Computed values

Formula & Space group & Case & lab value & Functional & Result \\
\hline
Ti5Al & P-62m & - & - & r²SCAN & density of states within about 0.2 eV of the Fermi level 0.794 states/eV per atom \\
tetragonal LaAgTiO4 & #129 & under 9 GPa & LaAgTiO4 (P4/nmm) at ambient pressure: volume 13.31 Å³/atom (diffraction) & PET-OMAD-S (machine-learned potential) & volume 12 Å³ per atom \\